When RhIr2Sn3 [Amm2] is calculated with r2SCAN, the mean atomic volume is 19.7 Å3/atom.
When cubic C3 Lu4 [I4̄3d, cubic] is calculated with HSE06, the mean atomic volume is 16.0 Å3/atom.
We ran r2SCAN+U on rhombohedral Co1 Ni3 O4 [R3̄m, rhombohedral] and found that its mean atomic volume is 9.3 Å3/atom.
When orthorhombic Bi1 Mn2 Sb1 [Pmmn, orthorhombic] is calculated with r2SCAN, the mean atomic volume is 22.9 Å3/atom.
We ran r2SCAN on monoclinic Cu3 Lu5 Ni1 Y1 [Cm, monoclinic] and found that its mean atomic volume is 21.8 Å3/atom.
We ran r2SCAN on tetragonal Cu1 Na1 Te1 [P4/nmm, tetragonal] and found that its mean atomic volume is 22.5 Å3/atom. In experiments on it, the volume is 22.73 Å³/atom (diffraction).
When trigonal As2 Be2 Ca1 [P3̄m1, trigonal] is calculated with r2SCAN, the mean atomic volume is 17.6 Å3/atom.
We ran r2SCAN on trigonal Ga2 Mn2 S5 [P3̄m1, trigonal] and found that its mean atomic volume is 20.3 Å3/atom.
When tetragonal Bi1 Ca1 Te2 [P4/mmm, tetragonal] is calculated with r2SCAN, the mean atomic volume is 33.5 Å3/atom.
We ran r2SCAN on LiSrBr3 [Cmcm] and found that its mean atomic volume is 27.0 Å3/atom.
When trigonal Hf1 S6 Sn2 [P3̄1m, trigonal] is calculated with r2SCAN+rVV10, the mean atomic volume is 23.2 Å3/atom.
When hexagonal Hf4 Sb1 Te3 [P6̄m2, hexagonal] is calculated with rev-vdW-DF2, the mean atomic volume is 23.4 Å3/atom.
We ran r2SCAN+rVV10 on Li2AgBiSe3 [Cc] and found that its mean atomic volume is 23.0 Å3/atom.
We ran r2SCAN on hexagonal Pd1 Sn1 Y1 [P6̄m2, hexagonal] and found that its mean atomic volume is 22.3 Å3/atom.
We ran r2SCAN+rVV10 on hexagonal H1 K1 [P6₃/mmc, hexagonal] and found that its mean atomic volume is 22.1 Å3/atom. In the lab, H1 K1 (Fm-3m) shows a volume of 23.15 Å³/atom (diffraction).
When Rb2AgBi [Cmcm] is calculated with r2SCAN, the mean atomic volume is 39.8 Å3/atom.
When rhombohedral Li1 N3 Zn4 [R3̄m, rhombohedral] is calculated with r2SCAN, the mean atomic volume is 11.2 Å3/atom.
We ran HSE06 on Mg2GeO4 [P4122] and found that its mean atomic volume is 10.3 Å3/atom. Measurements on Mg2GeO4 (Fd-3m) find a volume of 10.01 Å³/atom (diffraction).
When tetragonal Bi2 Li1 Na1 [P4/mmm, tetragonal] is calculated with r2SCAN, the mean atomic volume is 26.1 Å3/atom.
We ran r2SCAN+rVV10 on cubic Cu1 F6 Ir1 Rb2 [Fm3̄m, cubic] and found that its mean atomic volume is 14.5 Å3/atom.
We ran r2SCAN+rVV10 on tetragonal Cd2 P4 Si1 Sn1 [I4̄, tetragonal] and found that its mean atomic volume is 23.1 Å3/atom.
We ran r2SCAN on hexagonal Pb1 S2 Zr1 [P6₃/mmc, hexagonal] and found that its mean atomic volume is 25.1 Å3/atom.
When monoclinic B1 C1 Y1 [C2/m, monoclinic] is calculated with r2SCAN, the mean atomic volume is 14.1 Å3/atom.
When hexagonal N2 Sr1 Ta1 [P6₃/mmc, hexagonal] is calculated with r2SCAN, the mean atomic volume is 13.1 Å3/atom.